## NbTa2Mo (F-43m)
rSCAN results
V/N: 17.3 Å³/atom

## Sr2ScAgF8 (I4/mmm)
PET-MAD-S 1.6+D3(BJ) (machine-learned potential) results
remark: without LO-TO splitting
top zone-centre optical mode: 438 1/cm

## K₃VSe₄ (I4̄3m)
PBEsol results
min. optical phonon freq. at Γ (imag. as negative): 60.12 1/cm
n_e − n_o: 0.000

## 3R-WS2 (R3m), at 1.5 GPa
PET-OMat-S+D3(BJ) (machine-learned potential) results
directionally averaged lattice thermal conductivity κ_L at 300 K: 126.5 W m-1 K-1
κ_ph(300 K) perpendicular to the c axis: 187.6 W m-1 K-1
lattice thermal conductivity parallel to c (300 K): 4.378 W m-1 K-1
average lattice thermal conductivity of the isotopically pure crystal at 300 K: 175.8 W m-1 K-1
experiment: WS2 (P63/mmc) at ambient pressure: thermal conductivity 53 W/(m K) (bilayer), thermal conductivity 124 W/(m K) (in the basal plane, 295 K), thermal conductivity 1.7 W/(m K) (along c, 295 K)

## YAg₂Si₂ (I4/mmm)
HISS results
remark: without LO-TO splitting
top zone-centre optical mode: 499 1/cm

## Cu₄TeSe₅ (I4/m)
SevenNet-l3i5 (machine-learned potential) results
enthalpy of formation: -0.01 eV atom⁻¹

## MgIrAgIn (F4̄3m)
MACE-MPA-0 (machine-learned potential) results
enthalpy of formation: -0.20 eV atom⁻¹

## Co₃Ge (Pm3̄m)
PBEsol results
V/N: 10.8 Å³/atom

## Sr₃SnSe₄ (Pm3̄m)
r2SCAN results
reciprocal of the direction-averaged inverse hole effective mass: 0.076 mₑ

## Ga₂AsSb (P3m1), -1.2% uniaxial strain along [11-20]
r2SCAN results
cell length a: 4.167 Å
lattice parameter c: 13.75 Å
ρ: 5.443 g/cc
average nearest-neighbor distance: 2.519 Å
minimum distance from Ga to its nearest neighbors: 2.460 Å
largest Ga–ligand distance in the first coordination shell: 2.665 Å

## ZrW2Mo5 (I4/mmm)
LAK results
DOS within ~0.2 eV of E_F: 0.492 states/eV per atom

## BaZnGe (P6̄m2)
OFR2 results
V/N: 26.5 Å³/atom
experiment: BaZnGe (P63/mmc): volume 27.68 Å³/atom (diffraction)

## Ga₅Al₂P₄As₃ (R3m)
PBEsol results
reciprocal of the direction-averaged inverse hole effective mass: 0.200 mₑ
polycrystalline shear modulus in the Voigt-Reuss-Hill approximation: 46.73 GPa
Young's modulus (Voigt–Reuss–Hill average): 117.0 GPa
second-order elastic constant C11: 149.2 GPa
second-order elastic constant C12: 47.45 GPa

## rock salt ScN, -3% biaxial strain in the (110) plane
r2SCAN results
V/N: 10.9 Å³/atom
experiment: unstrained ScN (Fm-3m): volume 10.94 Å³/atom (diffraction)

## Ta₂Nb₂S₇Se (P3m1)
r2SCAN+rVV10 results
remark: without LO-TO splitting
top zone-centre optical mode: 409 1/cm

## Cd₄MgSe₄Te (Imm2)
mBEEF results
V/N: 30.0 Å³/atom

## Zr₂PdZn (P4/mmm)
r2SCAN results
V/N: 18.4 Å³/atom

## HgI3 (C2)
PBEsol results
computed band gap: 1.57 eV

## TaIrNiZn (I-4m2)
PBEsol results
V/N: 13.7 Å³/atom

## BaGe₂I₆ (R3̄m)
r2SCAN+rVV10 results
enthalpy of formation: -1.08 eV atom⁻¹

## Li₂SnSe₃ (Imm2)
PBEsol results
remark: without LO-TO splitting
top zone-centre optical mode: 362 1/cm

## In₅As₄P (Imm2)
r2SCAN results
V/N: 27.9 Å³/atom

## Y₃Au₂Ga (P4/mmm)
MACE-MPA-0 (machine-learned potential) results
second-order elastic constant C44: 34.80 GPa
ν_VRH: 0.320
longitudinal sound speed in the polycrystalline material: 3.763 km s⁻¹
polycrystalline shear wave velocity: 1.937 km s⁻¹
Debye temperature derived from elastic moduli: 225.8 K

## K₄InI₅ (I4/m)
r2SCAN results
enthalpy of formation: -1.58 eV atom⁻¹